First-principles data

| crystal | symmetry | case | expt. | theory | remark | result |
|---|---|---|---|---|---|---|
| Ni2GeSi | Pmn21 | (010) surface, 16.0 Å film | - | PBEsol | doubtful: it includes the strain energy of another functional's geometry | surface energy 1.99 J/m2 |
| SrMgSe2 | R-3m | Br substituting for Se, under -1.5% of biaxial strain in the (0001) plane ({111} on the underlying cubic axes), 25% Br | - | PBEsol | doubtful: the moment doesn't fit the electron count, so bands are partly filled on this k-mesh | net spin moment of the cell 0.714 μB; largest spin moment on one atom 0.079 μB |
| Mn2OS | R-3m | neutral O monovacancy (VO), 28-atom cell | - | PBEsol | not the ground state | density of states within about 0.4 eV of the Fermi level 0.608 states/eV per atom; spin polarisation near the Fermi level -8.87 %; net spin moment of the cell 55.06 μB; largest spin moment on one atom 3.848 μB |
| NbSnS3Se | Cm | 2D sheet, 1 layer | - | rVV10 | - | ionization energy 5.75 eV |
| InGaO3 II | - | - | a = 3.31, c = 12.039 Å (diffraction) | LDA | - | lattice constant a 3.293 Å; lattice constant c 11.92 Å; density 6.898 g/cm³; mean distance to the nearest neighbour 1.971 Å; shortest distance between two atoms 1.901 Å |
| ordered Sc0.5Ga0.5N | R-3m | - | - | PBEsol | - | lattice constant a 3.109 Å; lattice constant c 14.77 Å; density 5.749 g/cm³; mean distance to the nearest neighbour 2.163 Å; shortest distance between two atoms 2.150 Å |
| In2Te5 | Cmc2_1 | 2D sheet, 2 layers | - | HSE06@PBE | - | computed band gap 1.41 eV |
| (0001) alpha-quartz GeO2 surface | P3_221 | 5.7 Å film | bulk GeO2 (hexagonal, quartz type, P3121): band gap 6.6 eV | WC | - | computed smallest direct gap 2.240 eV |
| AgCuAl2 | P2/m | Ge incorporated on the Al sublattice (GeAl) (next to 2 Ag, 6 Al and 4 Cu), under +2.4% of biaxial strain in the (001) plane (on the ordered crystal's own axes), 12.5% Ge | - | PBE | - | lattice constant a 4.741 Å; lattice constant b 2.969 Å; lattice constant c 4.869 Å; mean distance from the doped site to its 12 nearest neighbours 2.860 Å; change in volume per atom 0.548 % |
| (010) ordered YSc0.5In0.5N2 surface | C2/m | 6.7 Å film | - | PBEsol | - | ionization energy 3.74 eV |
| RbZnCl3 | P6_3/mmc | - | - | MACE-MPA-0+D3(BJ) (machine-learned potential) | - | elastic constant C44 1.75 GPa; highest zone-centre vibration of the computed cell 268.8 cm⁻¹; Poisson's ratio (Hill average) 0.361 |
| In6Se5S | Cm | - | - | MACE-MPA-0+D3(BJ) (machine-learned potential) | without LO-TO splitting | highest zone-center phonon frequency 271 cm-1 |